formula	symmetry	case	method	remark	volume [Å³/atom]	experimental value
FeIrO4	I41md	-	DFT-PBEsol	-	9.6	-
AlTaN2O	P4mm	P = 10 GPa	MACE-MPA-0 (machine-learned potential)	doubtful: it relaxed to a cell whose proportions differ from the given one's by over 8%	12.5	-
ordered Al2Te1.5Se1.5	Cm	-	DFT-r2SCAN	-	30.6	-
NbPt5Pd2	I4/mmm	-	DFT-r2SCAN	-	15.4	-
MgZrNi2Sb2	R3m	-	DFT-PBEsol	-	18.4	-
Cu3InSn3Bi	Pmm2	P = 4.5 GPa	DFT-PBEsol	-	20.5	-
delafossite ScAgO2	R-3m	-	DFT-r2SCAN	-	13.9	-
Mn2Pd5Co	P3m1	-	DFT-PBEsol	-	13.9	-
Pb4GaTaO8	Cmmm	P = 2 GPa	DFT-r2SCAN	-	14.2	-
gadolinium dicarbide	C2/m	-	DFT-r2SCAN	-	13.6	-
TiAg	I41/amd	-	r2SCAN-L	-	17.5	TiAg (P4/mmm): volume = 17.17 Å³/atom (diffraction)
ZrRhGa	P-62m	-	DFT-PBEsol	-	16.5	-
LaCoO3	R-3c	-	DFT-r2SCAN	-	11.0	LaCoO3 (Pm-3m): volume = 11.15 Å³/atom (diffraction)
C4H5NO4S	P-1	-	HSE06+D3(BJ)	-	10.2	volume = 10.29 Å³/atom (150 K, diffraction)
La2Ni2SnSiAs2	P4mm	-1% biaxial strain in the (001) plane	DFT-r2SCAN	-	21.4	-
C4H4P8	P21/c	-	rVV10	-	16.4	-
chi-WCo3	-	+1.2% equibiaxial strain in (0001)	PET-OMat-S (machine-learned potential)	-	11.7	unstrained WCo3 (P63/mmc): volume = 11.69 Å³/atom (diffraction)
Hf5PbSe8	C2/m	-1% biaxial strain in the (100) plane	r2SCAN+rVV10	-	22.8	-
SmPt2Zn2	P4/mmm	-	SevenNet-0 (machine-learned potential)	doubtful: it relaxed to a cell whose proportions differ from the given one's by over 8%	19.1	-
Sc5AsTe4	Immm	-	r2SCAN+SOC	-	24.5	-
TaZnGa2	P4/mmm	-	MACE-MPA-0 (machine-learned potential)	-	15.8	-
Cd2ZnSSe2	Cmc21	uniaxial strain ε = +1.2% along [100]	DFT-r2SCAN	-	25.5	-
Pb2ZnSnTe4	P4/mmm	P = 0.5 GPa	DFT-PBEsol	-	30.2	-
Ba3GeAlSn2	Imm2	-	DFT-HSE06	-	35.0	-